Simulation summary

Crystal; Symmetry; System; Functional; Remark; Result; measured
ReTaW2S8; P-6m2, No. 187; uniaxial [11-20] strain of +1%; PBE+D3(BJ); -; "c lattice constant 23.85 Å; D_calc 7.704 g/cm³; mean nearest-neighbor separation 2.413 Å; min. W–1NN distance 2.413 Å; maximum first-shell bond length around tungsten 2.426 Å; mean transverse normal strain -0.218 %"; -
Ti2SiGeO8; Imm2; on the lattice of Sn2SiGeO8; r2SCAN; -; "mean nearest-neighbor separation 1.885 Å; average Ti-site bond length (6 nearest neighbors) 2.004 Å"; -
GeBiSbTe4; R3m; +1% biaxial strain in the (0001) plane; PBEsol; -; lattice strain perpendicular to the (0001) planes -1.045 %; -
SnHfS4; P-3m1, No. 164; -; LDA; -; cell volume per atom 21 Å3/atom; -
ZnMg2N2; I4/mmm, No. 139; -; PET-MAD-S 1.6 (machine-learned potential); -; cell volume per atom 12 Å3/atom; -
CsCl-type RuTi; -; (110) biaxial strain, ε = -0.8%; PBE; -; cell volume per atom 14 Å3/atom; unstrained RuTi (Pm-3m): volume = 14.42 Å³/atom (diffraction)
Ga2InAs3; P6_3mc, No. 186; -; r2SCAN; -; cell volume per atom 25 Å3/atom; -
FeCo2Ni; P4mm; -; SevenNet-0 (machine-learned potential); -; cell volume per atom 11 Å3/atom; -
ordered Mg1.5Cd0.5NI; Cmm2, No. 35; uniaxial [010] strain of +2.4%; HSE06@PBE; doubtful: the step to a band edge, which was taken from another method's bands, may not hold here; calculated energy band gap 1.6 eV; -
Cr2SbBi; P-6m2, No. 187; -; PET-OMat-S (machine-learned potential); -; bulk modulus 68 GPa; -
ordered Sn0.25Si0.25Ge0.5; P-4m2, No. 115; uniaxial [001] strain of +3.6%; PBE; -; cell volume per atom 26 Å3/atom; -
ordered In2S1.5Se1.5; P2/m, No. 10; (001) biaxial strain, ε = +1.5%; HSE06+D3(BJ)-ATM; -; calculated E_g (direct) 1.021 eV; -
ordered Hf0.25Ti0.25Zr0.5O2; C222, No. 21; -; HSE06; -; calculated energy band gap 4.7 eV; -
RuPdTiSi6; P3m1; -; MACE-MPA-0 (machine-learned potential); -; "polycrystalline shear modulus in the Voigt-Reuss-Hill approximation 24.69 GPa; modulus of elasticity (Hill average) 68.74 GPa; elastic constant C11 113.7 GPa; elastic constant C12 81.06 GPa; elastic constant C13 103.3 GPa; elastic constant C33 232.7 GPa"; -
ordered CdSe0.2Te0.8; R3m, No. 160; (0001) biaxial strain, ε = -3.6%; bond-order (force field); -; cell volume per atom 31 Å3/atom; -
LaIr3GeSi; P6/mmm; -; r2SCAN; -; calculated energy band gap 0.0 eV; -
ordered TaW0.5Mo0.5P2; Pm, No. 6; -; r2SCAN; doubtful: it includes the strain energy of another functional's geometry; E_f -0.7 eV atom⁻¹; -
RuSi; P63/mmc; -; LDA; doubtful: it includes the strain energy of another functional's geometry; ΔE relative to P213 264.8 meV/atom; -
ordered Sc0.5Al0.5N; P-6m2, No. 187; lattice parameters set to GaAlN2 values; PET-OMAD-S (machine-learned potential); -; lowest zone-center optical phonon frequency (negative if imaginary) -244.2 cm-1; -
SnNa2CSiO7; P2_1/m, No. 11; -; MACE-MPA-0 (machine-learned potential); -; cell volume per atom 14 Å3/atom; -
quartz-type GaAsO4; -; uniaxial [11-20] strain of -1.6%; HSE06@PBE; -; calculated E_g (direct) 5.188 eV; -
ordered Hf0.5Ti0.5O2; P2_1/c, No. 14; uniaxial [100] strain of +2%; r2SCAN; without LO-TO splitting; highest optical phonon frequency at Γ 801 cm-1; -
Pb2CGe; P-4m2; -; r2SCAN; -; E_f 1.0 eV atom⁻¹; -
WMo6C7; P-6m2; -; r2SCAN; -; "a-axis lattice constant 2.915 Å; c lattice constant 19.77 Å; D_calc 9.630 g/cm³; mean nearest-neighbor separation 2.196 Å; min. C–1NN distance 2.195 Å; maximum first-shell bond length around carbon 2.200 Å"; -